DFT results

Compound & Symmetry & Case & Functional & Remark & Energy of formation [eV per atom] & expt. \\
\hline
TaC & P63mc & - & WC & doubtful: it includes the strain energy of another functional's geometry & -0.11 & TaC (Fm-3m): formation enthalpy -144.1 kJ/mol, or -0.7467 eV/atom (compiled thermochemical value) \\
AlGaNP & Pm & 1 + 1 superlattice & PBE & - & -0.43 & - \\
BaSrNbTiO6 & P4/mmm, no. 123 & (2,2) superlattice & PBE & doubtful: it includes the strain energy of another functional's geometry & -2.97 & - \\
PtSe2 (platinum(IV) selenide) & - & two-dimensional crystal & PBE+D3(BJ) & - & -0.22 & - \\